Simulation summary

zirconium titanate (I-4m2), +2% biaxial strain in the (001) plane; HSE06 hybrid DFT; theoretical direct band gap 4.046 eV; vs experiment: unstrained ZrTiO4 (alloy, Pbcn): band gap = 3.65 eV (diffuse reflectance at room temperature)
InGaSeTe (R3m), -1.2% biaxial strain in the (0001) plane; PBE+D3(BJ); volume per atom 29.1 Å³ per atom
Mn3Co3Al2N2 (Pmmm), on the lattice of Mn3Co3Ga2N2; DFT (PBE); net spin moment 0.15 Bohr magnetons per atom
ScAl3B2N6 (P1); PET-MAD-S 1.6+D3(BJ) (machine-learned potential); B_0 238 GPa
orthorhombic zinc tin nitride (Pna21); PET-OMAD-S (machine-learned potential); volume per atom 13.4 Å³ per atom
Al2Cu (P-3m1), +2% biaxial strain in the (0001) plane, other dimensions held; WC (remark: doubtful); E_strain 7.712 meV/atom
BaCdSn2 (Amm2); LAK (remark: doubtful); average Fermi velocity 6.506 10⁵ m/s
MgZn5O6 (P3m1), -2% biaxial strain in the (0001) plane; CHGNet 0.3.0+D3(BJ) (machine-learned potential); E_strain 5.344 meV/atom; average in-plane normal stress (+ tensile, − compressive) -3.609 GPa